Calculated properties

Calculations on fcc Ir (Fm-3m) with DFT-PBEsol yield a density of states within about 0.4 eV of the Fermi energy of 0.942 states/eV per atom, an intraband plasma frequency ωp (isotropic average) of 10.68 eV and a ρ × λ (directional average) of 3.680 10⁻¹⁶ Ω m². When Ir (Fm-3m) is measured, the product of resistivity and mean free path is 3.8 10⁻¹⁶ Ω m² (film, 295 K, by Fuchs' model, Fuchs-Sondheimer fit of resistivity against thickness).

Calculations on neutral S on the W site (S(W)) (site 1 of 2) in NbW2MoS8 (Pmm2, no. 25) (24 atoms per supercell) with r2SCAN+D3(BJ) yield a mean outward relaxation of the nearest neighbours around the defect of 0.073 Å and a largest host-atom relaxation distance of 0.166 Å.

Calculations on a (100)-oriented beta-GaAlO3 surface (11.5-Å-thick slab) with DFT (LDA) yield a conduction band minimum below the vacuum level of 3.79 eV.

With DFT-PBE, we obtain for a (010)-oriented TaNb2CN2 surface (Imm2, no. 44) (4.4-Å-thick slab) an electron work function of 2.89 eV.

Calculations on KBiS2 (P4/mmm, no. 123) with DFT-PBEsol yield a cell volume per atom of 24.9 A^3/atom. As measured, KBiS2 (R-3m) has a volume of 27.18 Å³/atom (293 K, diffraction).

With DFT-r2SCAN, we obtain for Y substituting for Sr in cubic SrF2 (Fm-3m) (1 in 8) an a-axis lattice constant of 5.787 Å, a mean distance between the dopant and its 8 nearest neighbours of 2.305 Å and a ΔV_atom/V_atom of -0.488 %.

With PET-MAD-S 1.6 (machine-learned potential), we obtain for Pb3SSeTe (P3m1, no. 156) an enthalpy of formation of -0.62 eV atom⁻¹.

With PET-OMat-S (machine-learned potential), we obtain for the (11-20) surface of Be2BiI (P3m1) (4.1 Å film) (remark: doubtful: the cells may differ in a second way, such as a distortion that only some of them made, so their differences needn't come from the stated change) a specific surface energy of 0.08 J m-2.

With DFT-PBEsol, we obtain for a neutral W vacancy (site 1 of 3) in W3MoGeSi7 (Cm) (36-atom cell) a density of states within about 0.4 eV of the Fermi energy of 0.153 states/eV per atom.

With DFT-PBEsol, we obtain for a (001)-oriented CrB surface (Cmcm, no. 63) (8.7-Å-thick slab) (remark: doubtful) a density of states within about 0.2 eV of the Fermi energy of 0.969 states/eV per atom.

With DFT-r2SCAN, we obtain for HfPdSi (Pnma, no. 62) an a-axis lattice constant of 6.564 Å, a length of lattice vector b of 3.869 Å, a c of 7.554 Å, a ρ_calc of 10.84 g/cm^3, a mean NN distance of 2.561 Å and a minimum distance between any two atoms of 2.479 Å. Measurements on it find a = 6.57, b = 3.874, c = 7.565 Å (diffraction, on the paper's own axes).

Calculations on a (010)-oriented Li2PdO2 surface (Immm, no. 71) (5.7-Å-thick slab) with DFT-PBE yield a mean NN distance of 1.941 Å, a distance between the top and bottom atomic planes of the slab of 3.875 Å and a minimum distance between any two atoms of 1.899 Å.

Calculations on kesterite Ag2ZnSiSe4 with DFT-PBE (remark: doubtful) yield a hole effective mass mh* harmonically averaged over directions of 0.284 m_0.

With DFT-PBE, we obtain for neutral P on the In site (P(In)) in InP (32 atoms per supercell) a mean outward relaxation of the nearest neighbours around the defect of -0.116 Å and a largest host-atom relaxation distance of 0.116 Å.

With LAK, we obtain for MgHf (R-3m, no. 166) a density of states within about 0.4 eV of the Fermi energy of 0.650 states/eV per atom.

Calculations on a neutral missing C atom (v(C)) (next to 2 Si) in PbSi3C4 (Pmm2, no. 25) (vs. pure elements, 32 atoms/cell) with DFT-PBEsol yield a formation energy E_f of 0.78 eV.

With DFT-PBEsol, we obtain for Cd substituting for Mg in MgLu2S4 (I41/amd) (1 in 4) an a-axis lattice constant of 7.699 Å, a c of 10.88 Å, a mean distance between the dopant and its 4 nearest neighbours of 2.517 Å and a ΔV_atom/V_atom of 0.666 %.

Calculations on an atomically thin sheet of Ti2Sn3S10 (C2/m, no. 12) (1L nanosheet) with MACE-MPA-0+D3(BJ) (machine-learned potential) yield an enthalpy of formation of -0.76 eV atom⁻¹.

With DFT-PBEsol, we obtain for Mg4S2SeTe (Cmmm, no. 65) an a-axis lattice constant of 7.720 Å, a length of lattice vector b of 10.88 Å and a c of 3.860 Å.

Calculations on a (101)-oriented CuO surface (P42/mmc, no. 131) (7.6-Å-thick slab) with LDA+U yield a density of states within about 0.2 eV of the Fermi energy of 0.628 states/eV per atom.

Calculations on a (110)-oriented Heusler MnNi2Si surface (4.0-Å-thick slab) with DFT-PBE yield a magnetization M of 1.14 μ_B/atom.

With r2SCAN+D3(BJ), we obtain for Sn3GeSe8 (P2/m, no. 10) an a-axis lattice constant of 8.982 Å, a length of lattice vector b of 3.771 Å, a c of 9.031 Å, a ρ_calc of 5.764 g/cm^3, a mean NN distance of 2.648 Å and a ∠(a, c) of the conventional cell of 92.94 degrees.

Calculations on Al2NP (P3m1, no. 156) with DFT (LDA) yield an a-axis lattice constant of 3.435 Å, a c of 5.734 Å, a ρ_calc of 2.804 g/cm^3, a mean NN distance of 2.013 Å and a minimum distance between any two atoms of 1.889 Å.

With AM05, we obtain for a (100)-oriented SiGe surface (C2/c, no. 15) (hydrogen-terminated film, 9.6 Å thick) a conduction band minimum below the vacuum level of 3.36 eV.

Calculations on Al4HfZrC5 (R3m, no. 160) with DFT-PBE yield a density of states within about 0.4 eV of the Fermi energy of 0.154 states/eV per atom.

With DFT-HSE06, we obtain for an atomically thin sheet of Sn2GeSe6 (C2/m, no. 12) (layer count 2) (remark: doubtful: the step to a band edge, which was taken from another method's bands, may not hold here) a conduction band minimum below the vacuum level of 5.38 eV.

With DFT-PBE, we obtain for an atomically thin sheet of Zr4S4Te3Se a mean NN distance of 2.660 Å, a distance between the outermost atomic planes of 3.262 Å, an a-axis lattice constant of 7.592 Å, a mean Se–neighbor distance (3 nearest neighbors) of 2.706 Å and a mean Te–neighbor distance (3 nearest neighbors) of 2.933 Å.

Calculations on neutral Li in an interstitial position (Li(i)) in CuAlTi2O6 (R3, no. 146) (vs. pure elements, 40 atoms/cell) with AM05 (remark: doubtful: it includes the strain energy of another functional's geometry) yield a formation energy E_f of 0.17 eV.

With HSE06@PBE, we obtain for a (010)-oriented AlAsN2O surface (Cc, no. 9) (8.7-Å-thick slab) a calculated band-gap energy of 3.56 eV.

Calculations on Bi at the Si position (Bi(Si)) (site 3 of 3) in Pt2Pd2GeSi3 (Pm, no. 6) (with 16.7% bismuth and -1.6% equibiaxial strain parallel to (001) in the ordered crystal's frame) with DFT-r2SCAN yield a density of states within about 0.4 eV of the Fermi energy of 0.348 states/eV per atom.

Calculations on a (010)-oriented InGaAlAs3 surface (Imm2, no. 44) (4.2-Å-thick slab) with r2SCAN+D3(BJ) yield a specific surface energy of 0.69 J m-2.

Calculations on LaLu2YO6 (Pm, no. 6) with DFT (LDA) (remark: doubtful) yield a conduction-band effective mass of 0.67 m_0.